Simulation summary

PtZnC4N4 [P42/mcm], at 3 GPa by PET-OMat-S (machine-learned potential) -> mean atomic volume 17.3 Å³ per atom
ZrSeTe [I212121] by hybrid DFT (HSE06) -> mean atomic volume 38.9 Å³ per atom
antiperovskite Ca3SnO, +0.75% biaxial strain in the (110) plane by PBE0 -> mean atomic volume 22.8 Å³ per atom [lab value: unstrained Ca3SnO (Pm-3m): volume 22.59 Å³/atom (diffraction)]
AuSn [Immm] by DFT (PBEsol) -> mean atomic volume 22.5 Å³ per atom [lab value: AuSn (P63/mmc): volume 22.35 Å³/atom (diffraction)]
CaMgHg2Zn3S7 [Cm], at 1.5 GPa by DFT (PBEsol) -> mean atomic volume 22.2 Å³ per atom
In3Al2N2P3 [R3m], -3% biaxial strain in the (0001) plane by DFT (r2SCAN) -> mean atomic volume 18.4 Å³ per atom
Ti4RuPt [P4/mmm] by DFT (r2SCAN) -> mean atomic volume 15.5 Å³ per atom
Pb5S4Se [I4/m] by DFT (r2SCAN) -> mean atomic volume 27.2 Å³ per atom
C4H5N2O3P [P21/c], at 4 GPa by PET-MAD-S 1.6+D3(BJ) (machine-learned potential) -> mean atomic volume 8.5 Å³ per atom [lab value: C4H5N2O3P (P21/c) at ambient pressure: volume 10.90 Å³/atom (293 K, diffraction)]
Cu3Al2InSe6 [C2] by HSE06+D3 -> mean atomic volume 22.3 Å³ per atom
MgGa2Se3Te [P1], P1 order with 50% unlike pairs by DFT (PBEsol) -> mean atomic volume 26.6 Å³ per atom
InSbTe4 [P-1] by SevenNet-l3i5 (machine-learned potential) -> mean atomic volume 32.5 Å³ per atom
Co2AgNi [P4/mmm] by EAM (force field) -> mean atomic volume 12.9 Å³ per atom
CeFeGe2 [Cmcm] by hybrid DFT (HSE06) -> mean atomic volume 17.6 Å³ per atom
Mg2Sc6O [Fm-3m], -2.4% biaxial strain in the (001) plane by r2SCAN+D3(BJ)-ATM -> mean atomic volume 20.1 Å³ per atom
Ga4N3P [R3m], at 2 GPa by PET-OMAD-S (machine-learned potential) -> mean atomic volume 13.0 Å³ per atom